At the r2SCAN's bands fitted to HSE06's (with spin-orbit coupling) level, Mg1 Se3 Zn2 in Cmc2₁ (temperature: 600, bands: hse06, carriers: electrons, doping: 19) shows a band gap of the bands used, in HSE06 with spin-orbit coupling of 2.79 eV.
At the DFT-r2SCAN level, Ga1 H5 Sr1 in Pnma shows a lattice thermal conductivity in its best direction at 300 K by the Boltzmann equation in r2SCAN of 2.58 W/(m K).
At the r2SCAN+rVV10 level, an Al4 Ga1 Sb5(110) slab in Imm2 shows a surface energy of 0.87 J/m2.
At the DFT-PBEsol level, a Mo3 Nb4 Ti1(112̄6) slab in R3̄m shows a work function of 3.82 eV.
At the DFT-r2SCAN level, the (221) surface of Mo3Os2C in P4132 shows a surface energy of 2.95 J/m2.
At the r2SCAN+rVV10 level, Pd2Te3 in R-3m shows a formation energy of -0.34 eV/atom.
At the DFT-HSE06 level, Ca1 Fe3 O12 Ti4 in Im3̄ shows a theoretical least direct gap of 2.21 eV, a density of 4.75 g/cm³ and an energy above competing phases of 33 meV/atom.
According to r2SCAN+DMFT at 600 K with a fixed double counting, B4 Co4 Gd1 Y1 in P4/mmm (remark: with mostly assumed scattering) has a paramagnet's electronic thermal conductivity at 600 K by DMFT of 33.4 W/(m K).
At the DFT-r2SCAN level, As1 La5 S4 in I4/mmm shows a phonon-limited resistivity at 300 K along the best direction in r2SCAN of 20.78 μΩ cm, a ratio of the highest to the lowest resistivity by direction in r2SCAN of 1.15, a phonon-limited resistivity at 77 K by Ziman's formula in r2SCAN of 3.80 μΩ cm, a rise of the phonon-limited resistivity with temperature at 300 K in r2SCAN of 0.356 % per K, a Drude lifetime of the electrons at 300 K in r2SCAN of 10.1 fs and a plasma energy in r2SCAN of 4.71 eV.
According to r2SCAN+rVV10, Cs2Cu2ZrSe4 in C222 has a formation energy of -1.17 eV/atom.
According to r2SCANh, of the electrons alone, at long wavelengths, 2H-YCuO₂ has a birefringence of 0.153 and a refractive index of 2.076.
At the r2SCAN+rVV10 level, Ag2BeSiTe4 in I-4 shows a formation energy of -0.17 eV/atom.
At the DFT-HSE06 level, CaLaGa3S7 in P21 shows a theoretical band gap of 3.32 eV.
According to DFT-HSE06, HgO2 in Pbca has a volume of 15.9 Å³/atom. Measurements on HgO2 (Pbca) find a volume of 14.62 Å³/atom (diffraction).
At the DFT-r2SCAN level, C3 Hf2 Nb1 in Immm shows a formation energy of -0.95 eV/atom.
According to r2SCAN+DMFT at 600 K with J = 0.2 eV and a fixed double counting, MnCo4Ga5 in P4/mmm (j: 0.2, double counting: fixed, bands: r2scan, kelvin: 600) (remark: with mostly assumed scattering) has a paramagnet's electronic thermal conductivity at 600 K by DMFT of 26.5 W/(m K).
At the DFT-r2SCAN level, La3Ti2N6 in I4/mmm shows a formation energy of -1.63 eV/atom.
At the rev-vdW-DF2 level, Br1 S1 Ti1 in Pmmn shows a formation energy of -1.42 eV/atom.
At the DFT-r2SCAN level, Cr1 In3 O6 in R3̄ shows a density of 6.69 g/cm³, an energy above competing phases of 17 meV/atom and a cohesive energy of 4.75 eV/atom.
According to DFT-HSE06, Ir1 O6 Y3 in R3̄ has a volume of 13.7 Å³/atom.
At the r2SCAN+U level, Cr1 Fe1 O6 W1 in P4₂nm shows a net magnetic moment of 0.22 μB/atom.
According to DFT-r2SCAN, Pd7 Te1 in Fm3̄m has a formation energy of -0.12 eV/atom.
According to DFT-r2SCAN, a Mg2 O12 Zr5(112) slab in P1̄ has an ionization energy of 6.94 eV.
According to DFT-HSE06, B2 Ca1 O6 Zr1 in R3̄ has a net magnetic moment of 0.00 μB/atom.
According to DFT-r2SCAN, Pd4 Ti3 in I4/mmm has a root-mean-square Fermi velocity of 2.87 10⁵ m/s, a plasma frequency along a of 3.77 eV, a plasma frequency along b of 3.77 eV and a plasma frequency along c of 2.47 eV.
According to DFT-r2SCAN, As1 Bi1 S3 in Pnma has a net magnetic moment of 0.00 μB/atom.
According to DFT-r2SCAN, the (010) surface of Hf2ZrC2 in C2/m has a surface energy of 2.73 J/m2.
According to DFT-r2SCAN, Ca4 O5 Sr1 in C2/m has a density of 3.77 g/cm³, an energy above competing phases of 20 meV/atom and a cohesive energy of 5.58 eV/atom.
At the r2SCAN+rVV10, for the best-conducting or the mean polarisation level, Zr2ZnAl3 in R-3m (remark: above a zero of ε1 at 0.52 eV that is too damped to count) shows an energy of the lowest plasmon for the best-conducting or the mean polarisation of 16.24 eV.
According to DFT-r2SCAN, Cu5 Ti1 in F4̄3m has a spread of the superconducting gap over the Fermi surface in r2SCAN, with any correction for spin-orbit coupling of 36 %, a London penetration depth without defects in r2SCAN, with any correction for spin-orbit coupling of 71 nm, a coherence length without defects in r2SCAN, with any correction for spin-orbit coupling of 29 nm, a product of λ and the phonons' mean square energy in r2SCAN, with any correction for spin-orbit coupling of 266 meV² and a logarithmic mean energy of the phonons that couple in r2SCAN, with any correction for spin-orbit coupling of 15.6 meV.
According to r2SCAN+rVV10, KAg2PS4 in I-42m has a density of 3.90 g/cm³, an energy above competing phases of -22 meV/atom and a cohesive energy of 3.47 eV/atom.
At the DFT-r2SCAN level, Ga1 Te2 Tl1 in I4/mcm shows a theoretical band gap of 0.88 eV. Measurements on it find a band gap of 1.2 eV (indirect).